First-principles data

WC gives CaCu5-type lanthanum pentanickel ((0001) plane strained biaxially by +1.6%, remaining dimensions unchanged) a theoretical band gap Eg of 0.0 eV. When unstrained LaNi5 (P6/mmm) is measured, the band gap is 0 eV (a metal, no gap).
PBE predicts that Ge₃Si₅C₄ [P3m1] (at p = 4.5 GPa) (remark: doubtful: the k-mesh, or the interpolation on it, may be too coarse) has a DOS near EF (about ±0.4 eV) of 0.289 states/eV per atom.
MACE-MPA-0 (machine-learned potential) predicts that NiCu [Cmmm] has an energy relative to the CuPt-type phase of 52.82 meV per atom.
PBEsol predicts that ZnMg₅O₆ [Cmmm] (biaxial ε∥ = -1%, (001) plane) has a lattice parameter a of 4.179 Å, a cell parameter along the b axis of 12.54 Å, a unit-cell edge length c of 4.252 Å, a theoretical density of 4.217 g/cm3, an average nearest-neighbor distance of 2.081 Å and a distance from zinc to the closest atom in its first coordination shell of 2.090 Å.
r2SCAN predicts that 4H-germanium [P6₃/mmc] (biaxial ε∥ = -2%, (0001) plane) has an elastic strain energy of 10.83 meV per atom and a mean in-plane stress σ∥ (positive = tensile) of -4.054 GPa.
SCAN predicts that alpha-magnesium sulfate has a hole effective mass mh* harmonically averaged over directions of 2.119 m0.
revTPSS gives TiSiGe [C2/m] (+2.4% biaxial strain in the (001) plane, other dimensions held) (remark: doubtful: the result may have an error that comes from the set-up or the analysis) an elastic strain energy of 2.307 meV per atom and a mean in-plane stress σ∥ (positive = tensile) of 6.793 GPa.
r2SCAN predicts that BiCd₃NAs₂ [P6̄m2] (at p = 1.5 GPa) has a mean atomic volume of 26 Å^3/atom.